Calculated properties

## B20 CoGe
HISS results
lowest ω_opt(Γ) (< 0 if imaginary): 156.2 cm⁻¹

## SnSr2 (space group Fm-3m)
DFT-r2SCAN results
remark: without LO-TO splitting
top zone-centre optical mode: 113 cm⁻¹

## Ag5Al (space group P4/mmm), at 6 GPa
AM05 results
atomic volume: 15.7 Å³ per atom

## CaNa2GeCl6 (space group R3)
vdW-DF-C09 results
remark: doubtful
reciprocal of the direction-averaged inverse hole effective mass: 4.149 m₀

## GeSi5 (space group I-4m2), uniaxial strain ∥ [110]: -2%
PET-OMat-S (machine-learned potential) results
atomic volume: 20.7 Å³ per atom

## Nb2ScLaO8 (space group I-4)
DFT-HSE06 results
calculated smallest valence-to-conduction band gap at the same k-point: 5.237 eV

## HfBi2CaO6 (space group R3), under an applied pressure of 6 GPa
DFT-PBEsol results
remark: without LO-TO splitting
top zone-centre optical mode: 671 cm⁻¹

## orthorhombic ScGdO3, uniaxial strain ∥ [100]: +3%
B1WC results
maximum spin magnetic moment on a single atom: 6.834 Bohr magnetons

## V4Cr (space group R-3m), +0.75% shear strain between [11-20] and [0001]
MACE-MPA-0 (machine-learned potential) results
remark: without LO-TO splitting
top zone-centre optical mode: 293 cm⁻¹

## InScS2 (space group R3m), -3.6% equibiaxial strain in (0001), other strain components zero
SG4 results
total energy per atom referenced to zero strain: 23.24 meV per atom
⟨σ∥⟩ (tension positive): -5.114 GPa

## hcp Ar (space group P63/mmc), at 4 GPa
PBEsol+D3(BJ) results
remark: without LO-TO splitting
top zone-centre optical mode: 166 cm⁻¹

## WPbF6 (space group P312)
DFT-PBEsol results
atomic volume: 17.2 Å³ per atom

## CaLiP (space group P-6m2), in the unit cell of LiSrP
DFT-HSE06 results
calculated band gap: 1.02 eV

## TiTa3C4 (space group Pmmm)
r2SCAN+SOC results
atomic volume: 10.9 Å³ per atom

## antiperovskite SnBa3O (space group Pm-3m)
DFT-r2SCAN results
atomic volume: 32.7 Å³ per atom
observed: volume 32.34 Å³/atom (diffraction)

## AlMoO4 (space group Cmmm)
DFT-PBEsol results
average DOS within approximately ±0.2 eV of the Fermi level: 0.249 states/eV per atom
Voigt–Reuss–Hill shear modulus: 138.2 GPa
Young's modulus (Voigt–Reuss–Hill average): 348.7 GPa
direction-averaged ωp: 2.511 eV
direction-averaged ρλ: 29.37 10⁻¹⁶ Ω m²
ν_VRH: 0.261